Crystal	Symmetry	Case	Theory	V/N [Å3/atom]	experiment
tetragonal YRh4P3	P4/mmm	-	SOGGA	14	-
trigonal SrRu2O6	P-31m	(10-10) in-plane biaxial strain of +0.8%	r2SCAN+rVV10	13	-
Cd2Mg2S3Se	Pmm2	-	PBEsol	24	-
monoclinic HgSb2S4	C2/m	-	rVV10	26	-
tetragonal K2SrSnTe4	I-42m	-	r²SCAN	37	-
rhombohedral ZnIn4Sb4S	R3m	-	PET-OMat-S (machine-learned potential)	34	-
tetragonal TiZrTa2Si2	I4mm	-	TM	17	-
monoclinic TaWV2C4	P2/m	-	optB88-vdW	10	-
trigonal WMoS3Se	P3m1	under an applied pressure of 1 GPa	vdW-DF3-opt1	18	-
monoclinic SrGaTaS5	C2/c	-	r2SCAN+D3(BJ)	23	-
tetragonal Ba2Ag2SeTeF2	P4mm	-	PET-MAD-S 1.6+D3(BJ) (machine-learned potential)	23	-
CuO	P42/mmc	-	PBEsol	11	CuO (C2/c): volume 10.11 Å³/atom (diffraction)
trigonal InSiO3	P-31m	-	r²SCAN	14	-
hexagonal Ru2Rh	P-6m2	-	HSE06	13	-
monoclinic MgSbSe2I	C2/m	-1.6% uniaxial strain parallel to [100]	MACE-MPA-0 (machine-learned potential)	29	-
tetragonal Al4CO4 (aluminum tetraoxycarbide)	I-4	-	SevenNet-l3i5+D3(BJ) (machine-learned potential)	12	Al4CO4 (Cmc21): volume 12.46 Å³/atom (diffraction)